Simulation summary

Within r2SCAN+U+rVV10, Co3MnO8 (R-3m, No. 166) is found to have a calculated Eg of 1.5 eV.
Within r2SCAN with HSE06 band edges, carbon-site aluminum (AlC) in Si2(CN2)N2 (Aea2, No. 41) (μi fixed by the host's decomposition phases) is found to have an energy of defect formation with the Fermi level at the gap centre of 5.01 eV.
Within HSE06, S vacancy in NdPS (Pnma) (site 4c at 0.48 0.25 0.69) (remark: 4f levels left out) is found to have a (+/2+) level relative to the valence band maximum of 0.70 eV, a (+/2+) level's depth below the conduction band minimum of 0.06 eV, a (0/+) level relative to the valence band maximum of 0.75 eV and a (0/+) level's depth below the conduction band minimum of 0.02 eV.
Within r2SCAN+rVV10, the (101) CdTlSb surface (Pnma, No. 62) (terminated by 2 Tl over Sb) is found to have a tensile surface stress τ averaged over in-plane directions of 0.4 N/m.
F on O's site next to a vacancy of Ge in alpha-quartz GeO2 (P3121) was studied in HSE06 (remark: F_O–v_Ge(+1) can rearrange into a lower defect; F_O–v_Ge can rearrange into a lower defect; v_Ge can rearrange into a lower defect), where its complex binding energy (F_O^+ + V_Ge^0 -> (F_O–V_Ge)^+, > 0 is attractive) equals 2.41 eV.
The titanium–strontium complex (TiHf–SrHf) in ordered Hf0.5Zr0.5O2 (Pc, No. 7) (ordered alloy structure) was studied in HSE06 (remark: the host may rearrange around Sr_Hf–Ti_Hf(0)), where its complex binding energy (neutral defects, > 0 is attractive) equals 0.72 eV.
Within HSE06, the (111) BaZn2Si2O7 surface (Cmcm, No. 63) (terminated by Ba over 2 O, from the bulk band edges) is found to have an electron affinity of 1.4 eV.
Within r2SCAN+U, a random substitutional alloy of Ni0.938Ge0.062O (Fm-3m, No. 225) is found to have a mean magnitude of ms(Ni) inside atomic spheres of 1.65 Bohr magnetons.
the (100) thallous fluoride surface (Pbcm, No. 57) (terminated by Tl over F, from the bulk band edges) was studied in r2SCAN+rVV10, where its electron affinity equals 2.7 eV.
An antimony monovacancy (VSb) in BaBiSbO6 (P-31c, No. 163) was studied in r2SCAN with HSE06 band edges, where its zero-phonon transition energy for electron capture by the q = +2 defect equals 1.94 eV, its Franck–Condon shift for electron capture at charge +2 equals 0.79 eV, its average phonon energy for electron capture in charge state +2 equals 50 meV, its lower bound on the electron–phonon coupling strength (Huang–Rhys S) for electron capture at defect charge +2 equals 15.9, its classical barrier for nonradiative electron capture in the +2 charge state equals 0.42 eV and its photoluminescence peak energy for radiative recombination of a conduction-band electron with the defect in charge state +2 equals 1.15 eV.
Phosphorus-site carbon (CP) in MgHgSn2P4 (I-4, No. 82) was studied in HSE06, where its (−/0) level relative to the valence band maximum equals 0.03 eV and its (−/0) level's depth below the conduction band minimum equals 1.32 eV.
Diffusion of the Li_Zn-V_Zn complex in zinc(II) selenide (charge state -3) was studied in RPA+ on r2SCAN's orbitals (remark: The guest and the vacancy have formal charges of one sign, so they may repel, and be kept together only by the definition; this method missed its lab check), where its migration energy barrier for 3D percolation equals 1.17 eV.
Within HSE06, the (001) γ-barium metaphosphate surface (terminated by O over P, from the bulk band edges) is found to have a valence band maximum below the vacuum level of 9.7 eV.
Interstitial Se in 1T-ZrSe2 (P-3m1) (in the growth that favours it most) was studied in r2SCAN+rVV10 with HSE06 band edges (remark: further charges may be stable), where its defect formation energy at the valence band maximum (q = 0) equals 1.59 eV and its defect formation energy at the valence band maximum (q = -2) equals 4.46 eV.
the (010) barium indium oxide surface (Pmm2, No. 25) (terminated by half a layer of InO over O) was studied in r2SCAN, where its vertical relaxation of surface indium (negative towards the centre of the slab) equals -0.05 Å and its vertical relaxation of surface oxygen (negative towards the centre of the slab) equals 0.27 Å.
The (001) surface of KPr(SO4)2 (P-1) (ending in O over SO and O, from the bulk band edges) was studied in r2SCAN (remark: 4f levels left out), where its valence band maximum below the vacuum level equals 8.6 eV.
A tantalum self-interstitial (Ta_i) in natrotantite (Na2Ta4O11) was studied in r2SCAN with HSE06 band edges (remark: further charges may be stable), where its ZPL for capture of a valence-band hole (initial charge state +3) equals 3.65 eV, its relaxation energy for hole capture in charge state +3 equals 0.88 eV, its mean phonon energy ħω for hole capture at q = +3 equals 68 meV, its lower bound on the Huang–Rhys factor S for hole capture in charge state +3 equals 12.9, its classical barrier for nonradiative hole capture in charge state +3 equals 2.19 eV and its emission maximum assuming radiative hole capture by a center of charge +3 equals 2.77 eV.
The (011) surface plane of Na2TmWO4(PO4) (Ibca, No. 73) (terminated by Na over Tm) was studied in r2SCAN, where its surface energy γ equals 0.7 J/m2.
Within r2SCAN+rVV10, the (0001) 4Hb-tantalum(IV) sulfide surface (P63/mmc, No. 194) (terminated by S over Ta and S) is found to have a workfunction of 6.0 eV. Experiment gives TaS2 (P-3m1) a work function of 5.2 eV.
Al on C's site next to interstitial C in C (Fd-3m) was studied in HSE06, where its metastable (0/+) level relative to the valence band maximum equals 1.03 eV and its metastable (0/+) level's depth below the conduction band minimum equals 4.27 eV.
As on Zn's site in chalcopyrite ZnSiAs2 (I-42d) was studied in r2SCAN with HSE06 band edges, where its (+/2+) level relative to the valence band maximum equals 0.18 eV, its (+/2+) level's depth below the conduction band minimum equals 1.58 eV, its (0/+) level relative to the valence band maximum equals 1.12 eV, its (0/+) level's depth below the conduction band minimum equals 0.65 eV, its (−/0) level relative to the valence band maximum equals 1.29 eV and its (−/0) level's depth below the conduction band minimum equals 0.48 eV.
the (110) double perovskite barium magnesium rhenium oxide surface (terminated by 2 O over Ba2MgReO2) was studied in r2SCAN, where its surface energy γ equals 1.1 J/m2.
The (10-10) surface of LaCu2 (P6/mmm) (ending in Cu over La) was studied in r2SCAN, where its vertical relaxation of surface copper (negative towards the centre of the slab) equals -0.09 Å.
An arsenic monovacancy (VAs) in BaZnAsF (P4/nmm, No. 129) was studied in r2SCAN with HSE06 band edges, where its unpaired electron number in the q = +1 state equals 0.00 and its unpaired electron number in the q = 0 state equals 1.